DFT results

MoVS₄ (space group P3̄m1) was studied in PBE+D3(BJ), where its V/N equals 17 Å³ per atom.
ZrCoN₂ (space group R3̄m) was studied in DFT (LDA) (remark: not the ground state), where its mean density of states in a window of roughly ±0.2 eV centred on EF equals 0.718 states/eV per atom, its average electron speed at the Fermi level equals 2.964 10⁵ m/s, its spin polarisation of the electronic states near the Fermi level equals 48.43 % and its largest local magnetic moment (spin contribution) equals 0.514 μ_B.
WReO6 (space group P4/mmm) (at 6 GPa) was studied in DFT-PBEsol, where its Fermi-level density of states equals 0.161 states/eV per atom.
KLaTiO4 (space group P4/nmm) (+2% biaxial strain in the (001) plane) was studied in DFT-HSE06, where its computed bandgap energy equals 4.0 eV. As measured, unstrained KLaTiO4 (P4/nmm) has a band gap of 4.09 eV (powder).
Within DFT-r2SCAN, Li₂V₃BiO₈ (space group C2/c) is found to have a net magnetic moment μ of 0.0 Bohr magnetons per atom.
Within MACE-MPA-0 (machine-learned potential), CaPbSn2O6 (space group I-42m) is found to have a softest optical mode frequency at q = 0 (negative if unstable) of -135.0 cm-1.
Within DFT (LDA), HfGeO₄ (space group P2/c) (remark: doubtful) is found to have a harmonic average of the effective mass of holes over crystal directions of 2.419 m_e.
Within PET-MAD-S 1.6 (machine-learned potential), TiPtSi₂ (space group Pmn2₁) is found to have a V/N of 15 Å³ per atom.
Ga₄P₂AsSb (space group Pmm2) was studied in SevenNet-l3i5 (machine-learned potential), where its Debye temperature ΘD from the average sound velocity equals 294.9 K.
NiAs-type MoN (space group P63/mmc) (+1.5% biaxial strain in the (0001) plane) was studied in PBE+rVV10L, where its V/N equals 10 Å³ per atom. In experiments on unstrained MoN (P63mc), the volume is 10.01 Å³/atom (diffraction).
WMoSi₄ (space group C2/m) (+1% axial strain in the [100] direction) was studied in PET-OMat-S (machine-learned potential), where its V/N equals 14 Å³ per atom.
NaCrO2 (space group C2/m) (+1.5% biaxial strain in the (001) plane) was studied in DFT-PBEsol (remark: doubtful), where its average electron effective mass equals 1.46 m_e.
Within MEAM (force field), PtNi₃ (space group C2/m) (+0.5% axial strain in the [001] direction) is found to have a V/N of 12 Å³ per atom.
CrSBr (space group Pmmn) was studied in DFT-r2SCAN (remark: doubtful: it includes the strain energy of another functional's geometry), where its formation energy per atom equals -1.1 eV atom⁻¹.
AlB7P8 (space group Pmm2) (at 1 GPa) was studied in r²SCAN+D3(BJ), where its distance from boron to the furthest atom in its first coordination sphere equals 1.913 Å and its volumetric change equals -3.677 %.
GeSnN₂ (space group R3̄m) was studied in DFT-PBE, where its softest optical mode frequency at q = 0 (negative if unstable) equals -153.6 cm-1.